We ran PET-OMat-S (machine-learned potential) on Al₂Rh₂Sn (space group P3̄m1) (remark: without LO-TO splitting) and found that its highest optical phonon frequency at Γ is 322 cm-1. We ran HISS+SOC on rock-salt GaTe (space group Fm-3m) (remark: without LO-TO splitting) and found that its highest optical phonon frequency at Γ is 61 cm-1. Experimentally, GaTe (monoclinic layered, C2/m) has a highest zone-centre phonon of 280 cm⁻¹ (300 K, Raman spectroscopy). When Al₃Cu₂ (space group P3̄m1) (-1% uniaxial strain along [11-20]) is calculated with DFT (PBEsol) (remark: without LO-TO splitting), the highest optical phonon frequency at Γ is 356 cm-1. We ran DFT (r2SCAN) on Cl₆Cs₂NaRh (space group Fm3̄m) (remark: without LO-TO splitting) and found that its highest optical phonon frequency at Γ is 310 cm-1. We ran DFT (r2SCAN) on Zr5Ga (space group Cmmm) (remark: without LO-TO splitting) and found that its highest optical phonon frequency at Γ is 189 cm-1. We ran PET-OMat-S (machine-learned potential) on MgCd3S4 (space group P3m1) (remark: without LO-TO splitting) and found that its highest optical phonon frequency at Γ is 346 cm-1. We ran DFT (r2SCAN) on Al₃CoNiRu (space group P4mm) (+1% biaxial strain in the (110) plane) (remark: without LO-TO splitting) and found that its highest optical phonon frequency at Γ is 394 cm-1. We ran DFT (r2SCAN) on AlPt₃ (space group Pm3̄m) (+1.6% biaxial strain in the (110) plane, other dimensions held) (remark: without LO-TO splitting) and found that its highest optical phonon frequency at Γ is 196 cm-1. We ran PET-MAD-S 1.6 (machine-learned potential) on CdSe₅Zn₄ (space group R3m) (-2.25% biaxial strain in the (0001) plane, other dimensions held) (remark: without LO-TO splitting) and found that its highest optical phonon frequency at Γ is 252 cm-1. When AsSe₂ (space group C2/m) is calculated with r2SCAN+D3(BJ) (remark: without LO-TO splitting), the highest optical phonon frequency at Γ is 283 cm-1. We ran PET-OMat-S (machine-learned potential) on HgTe₅Zn₄ (space group I4̄m2) (+3.6% shear strain between [100] and [001]) (remark: without LO-TO splitting) and found that its highest optical phonon frequency at Γ is 185 cm-1. When LiNbO3-type ZnSnO3 (space group R3c) (+4.5% uniaxial strain along [1-100], other dimensions held) is calculated with DFT (PBEsol) (remark: without LO-TO splitting), the highest optical phonon frequency at Γ is 625 cm-1. When AlHf₄N₂Zn (space group P6̄m2) is calculated with DFT (PBEsol) (remark: without LO-TO splitting), the highest optical phonon frequency at Γ is 551 cm-1. When Cs₄Li₄SeTe₃ (space group I4mm) is calculated with PET-MAD-S 1.6 (machine-learned potential) (remark: without LO-TO splitting), the highest optical phonon frequency at Γ is 320 cm-1. We ran DFT (r2SCAN) on zinc diarsenide (ZnAs₂) (space group Pna2₁) (remark: without LO-TO splitting) and found that its highest optical phonon frequency at Γ is 271 cm-1. We ran hybrid DFT (HSE06) on AlNiRuTi (space group F4̄3m) (remark: without LO-TO splitting) and found that its highest optical phonon frequency at Γ is 327 cm-1. We ran MACE-MPA-0 (machine-learned potential) on GeNiO₃ (space group R3̄) (remark: without LO-TO splitting) and found that its highest optical phonon frequency at Γ is 644 cm-1. When GePb₅Sn₂ (space group Cmm2) (+2% biaxial strain in the (001) plane) is calculated with PET-OMAD-S (machine-learned potential) (remark: without LO-TO splitting), the highest optical phonon frequency at Γ is 181 cm-1. We ran DFT (PBEsol) on Cl₃HgILi₂ (space group P1) (remark: without LO-TO splitting) and found that its highest optical phonon frequency at Γ is 364 cm-1. We ran DFT (r2SCAN) on AgHfS₄Sc (space group Imma) (remark: without LO-TO splitting) and found that its highest optical phonon frequency at Γ is 367 cm-1. When Li2TaNbO6 (space group Amm2) (+1% biaxial strain in the (001) plane) is calculated with DFT (r2SCAN) (remark: without LO-TO splitting), the highest optical phonon frequency at Γ is 887 cm-1. We ran DFT (r2SCAN) on AsSr (space group Immm) (remark: without LO-TO splitting) and found that its highest optical phonon frequency at Γ is 252 cm-1. When Cl₂H₅N (space group Imm2) (at 2 GPa) is calculated with HSE06+D3 (remark: without LO-TO splitting), the highest optical phonon frequency at Γ is 3315 cm-1. When AgPd₂Zn (space group Fm3̄m) (at 16 GPa) is calculated with PET-OMAD-S (machine-learned potential) (remark: without LO-TO splitting), the highest optical phonon frequency at Γ is 243 cm-1. We ran DFT (PBEsol) on Al₄As₂PSb (space group P4̄m2) (remark: without LO-TO splitting) and found that its highest optical phonon frequency at Γ is 408 cm-1. When hexagonal close-packed titanium is calculated with MEAM (force field) (remark: without LO-TO splitting), the highest optical phonon frequency at Γ is 257 cm-1. When LuO3 (space group Cmcm) (-2% biaxial strain in the (001) plane) is calculated with DFT (PBEsol) (remark: without LO-TO splitting), the highest optical phonon frequency at Γ is 1184 cm-1. When Pb3SnS2Se2 (space group Cmmm) (at 2 GPa) is calculated with DFT (r2SCAN) (remark: without LO-TO splitting), the highest optical phonon frequency at Γ is 227 cm-1. When RbCa2BO3Br2 (space group R32) is calculated with DFT (r2SCAN) (remark: without LO-TO splitting), the highest optical phonon frequency at Γ is 1232 cm-1. When Heusler Co₂FeSn is calculated with DFT (r2SCAN) (remark: without LO-TO splitting), the highest optical phonon frequency at Γ is 233 cm-1. We ran DFT (PBEsol) on I₆LaNa₂Rb (space group R3) (remark: without LO-TO splitting) and found that its highest optical phonon frequency at Γ is 152 cm-1. When Au₅Ba₂S₆Y (space group C2/m) (on the lattice of Ba2YAg5S6) is calculated with DFT (PBEsol) (remark: without LO-TO splitting), the highest optical phonon frequency at Γ is 321 cm-1.